DFT results

Mn3WO6 (R-3), Ta substituting for W (site 1 of 2), 1 in 4 by r²SCAN+rVV10 (remark: not the ground state) → cell spin magnetic moment 59 μ_B, maximum local spin moment 4.443 μ_B
MgPt7Sb2P2 (C2/m, no. 12), germanium dopant on an antimony site, 1-in-8 replacement by DFT-PBEsol → ΔE_sub 0.46 eV
Ga4Al2PAs5 (P1, no. 1), neutral arsenic antisite on the aluminum site (site 1 of 2), 24-atom supercell, referenced to the pure elements by DFT-HSE06 (remark: doubtful: it includes the strain energy of another functional's geometry) → E_form 2.95 eV
NbW6Al (C2/m) by DFT-PBEsol → calculated energy band gap 0.00 eV
LaNi2Al5 (Immm, no. 71), zinc dopant on a nickel site, 1-in-8 replacement by DFT-HSE06 → ΔE_sub 1.56 eV
thallium trichlorostannate (R-3, no. 148) by DFT (LDA) → calculated maximum gap around the Fermi energy 3.000 eV, calculated highest occupied to lowest unoccupied eigenvalue gap 3.000 eV
rock-salt indium(III) arsenide (Fm-3m, no. 225), germanium dopant on an arsenic site, 1-in-16 replacement by DFT-HSE06 → mean density of states in a window of roughly ±0.4 eV centred on EF 0.466 states/eV per atom
Y3ZnN (Cmcm, no. 63) by DFT-r2SCAN → mean density of states in a window of roughly ±0.4 eV centred on EF 0.785 states/eV per atom
ZrFePd4 (F-43m) by DFT-PBEsol → atomic volume 15.9 Å³ per atom
Cs2SrPb2Se4 (C2/m, no. 12), neutral interstitial cesium, 27-atom supercell, referenced to the pure elements by MACE-MPA-0 (machine-learned potential) → E_form -0.15 eV
MgZn2N2 (P-3m1, no. 164), (10-11) face, 12.8 Å slab by PBEsol+U → electron affinity (EA) 3.45 eV
ZrTiSi, (001) thin film, thickness: approx. 7 Å, indexing: ordered cell, substitution: Hf for outermost Zr by DFT-PBEsol → ⟨dNN⟩ 2.668 Å, separation of the outermost nuclei along the surface normal 4.838 Å, nearest-neighbor distance between a substituted site and the rest of the film 2.688 Å
Ca7In3O2 (Cmmm), neutral O vacancy, 24-atom cell by DFT (LDA) (remark: doubtful: the average over energy may be far from the value at the Fermi level itself, and can even change the other way) → mean density of states in a window of roughly ±0.4 eV centred on EF 0.448 states/eV per atom
Au3Cu2 (I4/mmm), (110) surface, 8.0 Å film by r²SCAN+D3(BJ)+SOC → mean density of states in a window of roughly ±0.2 eV centred on EF 0.297 states/eV per atom
PdAgZn2 (Fm-3m, no. 225), (1 1 0) face, 4.3 Å slab by MACE-MPA-0 (machine-learned potential) → surface formation energy 0.83 J m⁻²
Ti5Sb (Cmmm, no. 65), (0 1 0) face, 19.5 Å slab by DFT-HSE06 → calculated energy band gap 0.00 eV
Pd8Ni3Pt (P1, no. 1) by SevenNet-l3i5 (machine-learned potential) → incompressibility 162 GPa
InGa3N2As2 (Pm, no. 6), neutral indium antisite on the arsenic site (next to 3 Ga and 1 In), 32-atom supercell by DFT-r2SCAN → average outward breathing displacement of the defect's nearest neighbours 0.127 Å, largest host-atom relaxation distance 0.262 Å
BaMgPt2Zn (I-4m2) by r²SCAN+SOC → mean density of states in a window of roughly ±0.4 eV centred on EF 0.348 states/eV per atom
Ag6Cu (R-3) by r²SCAN+D3(BJ)-ATM → mean density of states in a window of roughly ±0.4 eV centred on EF 0.261 states/eV per atom
2H-gold, (11-20) face, 7.1 Å slab by HSE03 → calculated energy band gap 0.00 eV; vs observed: bulk Au (Fm-3m): band gap 0 eV (a metal, no gap)
MoRu2Al, (110) thin film, thickness of about 8 Å, with substitution of the outermost Ru by Co by DFT-HSE06 → mean density of states in a window of roughly ±0.2 eV centred on EF 0.385 states/eV per atom, spin polarization ratio near the Fermi energy -17.18 %, maximum local spin moment 1.841 μ_B
ZrCo4Pd (F-43m, no. 216), neutral vacancy on the palladium sublattice, 24-atom supercell, referenced to the pure elements by DFT-PBEsol → E_form 2.67 eV
orthorhombic beryllium silicon nitride (Pna2_1, no. 33), molybdenum dopant on a silicon site, 1-in-8 replacement by r²SCAN+D3(BJ)-ATM → cell spin magnetic moment 2 μ_B
MgPt3 (Cmmm, no. 65) by PET-OMat-S (machine-learned potential) → incompressibility 178 GPa
K2BC3N3 (Fdd2, no. 43), (0 1 0) face, 6.6 Å slab by DFT-HSE06 → calculated lowest direct bandgap 3.171 eV
In2Ga5Sb7 (P1, no. 1), aluminum dopant on an indium site, 1-in-4 replacement by DFT-HSE06 → calculated maximum gap around the Fermi energy 0.849 eV, calculated highest occupied to lowest unoccupied eigenvalue gap 0.849 eV
CaZr4Zn5 (P4/mmm, no. 123) by DFT-r2SCAN → atomic volume 19.3 Å³ per atom
Hf6IrSb2 (P31m), Bi substituting for Sb, 1 in 6 by DFT-r2SCAN → cell length a 7.799 Å, unit-cell parameter c 3.623 Å, doped-site bond distance d_avg, averaged over the 9 nearest neighbours 3.025 Å, ΔV_atom/V_atom 0.620 %
Fe2MnGeN (I4/mcm) by SevenNet-0 (machine-learned potential) → incompressibility 132 GPa
stannite CZGS, iridium dopant on a copper site, 1-in-8 replacement by DFT-r2SCAN → cell length a 5.298 Å, unit-cell parameter c 10.64 Å, doped-site bond distance d_avg, averaged over the 4 nearest neighbours 2.290 Å, ΔV_atom/V_atom 0.778 %
LaCoC2 (Amm2, no. 38), ruthenium dopant on a cobalt site, 1-in-8 replacement by DFT-r2SCAN → cell length a 3.962 Å, b-axis lattice constant 4.554 Å, unit-cell parameter c 6.131 Å, doped-site bond distance d_avg, averaged over the 4 nearest neighbours 2.085 Å, ΔV_atom/V_atom 1.573 %